Calculated properties

With BLYP, we obtain for cadmium substituting for zinc (10-fold site) in Lu2Zn17 [R-3m, rhombohedral] (1-in-34 replacement) a DOS within ~0.4 eV of E_F of 0.232 states/eV per atom.
Measurements on MoTe2 (P63/mmc) find a volume of 24.96 Å³/atom (diffraction). With rev-vdW-DF2, we obtain for MoTe2 [P2_1/m, monoclinic] a V/N of 25.7 Å^3/atom.
With PET-MAD-S 1.6 (machine-learned potential), we obtain for ordered Ta0.5Nb0.5N [Imm2, orthorhombic] a lowest Γ-point phonon frequency excluding acoustic modes (imaginary reported as negative) of 210.9 1/cm.
Calculations on a CoFe(010) slab [Amm2, orthorhombic] (slab thickness = 8.0 Å) with EAM (force field) yield a surface energy per unit area of 1.77 J/m².
Calculations on W3CrMo2N6 [R3, rhombohedral] with PBEsol yield a DOS within ~0.4 eV of E_F of 0.537 states/eV per atom.
Calculations on a two-dimensional crystal of LiOH [P4/nmm, tetragonal] (2-layer slab) with r²SCAN+D3(BJ) yield a cleavage energy E_cl of 0.45 J/m².
Calculations on a neutral Si vacancy in BaLaAl2Si2 [P6/mmm] (36-atom cell, from the pure elements) with PW91 (remark: doubtful: it includes the strain energy of another functional's geometry) yield a defect formation enthalpy ΔH_f of 0.27 eV.
With PBE+D3, we obtain for tellurium substituting for chlorine (12-fold site) in PbCl2-type BaCl2 (6.25% Te doping) a total spin magnetic moment of the cell of 1.001 Bohr magnetons and a largest atomic spin magnetic moment of 0.399 Bohr magnetons.
In experiments on Fe3Ga (Pm-3m), the volume is 12.67 Å³/atom (diffraction). With SevenNet-0 (machine-learned potential), we obtain for D03 Fe3Ga a V/N of 12.0 Å^3/atom.
With MACE-MPA-0 (machine-learned potential), we obtain for a tetragonal AgO(001) slab (slab thickness = 6.9 Å) a surface energy per unit area of 0.68 J/m².
With PBE, we obtain for the (010) surface of InGaN2 [R-3m] (9.5 Å film) a surface energy per unit area of 1.14 J/m².
With MACE-MPA-0 (machine-learned potential), we obtain for ordered Hf1.5Zr1.5N2O3 [Cm, monoclinic] an E_form of -2.79 eV atom⁻¹.